Computed values

HSE06 predicts that Cs2AgBiBr6 (Fm-3m) (+1.5% biaxial strain in the (001) plane) has a computed minimum vertical band gap of 3.251 eV, a ΔE vs. the undeformed cell of 1.494 meV per atom and a mean in-plane stress σ∥ (positive = tensile) of 0.427 GPa. Measurements on Cs2AgBiBr6 (Fm-3m) find a smallest direct gap of 2.5 eV (film, optical absorption).

r2SCAN predicts that ZrTi4N4 (No. 87) (-4.5% isotropic strain within the (001) plane) (remark: doubtful: the average over energy may be far from the value at the Fermi level itself, and can even change the other way) has a near-Fermi-level density of states (DOS, window half-width ≈ 0.2 eV) of 0.420 states/eV per atom.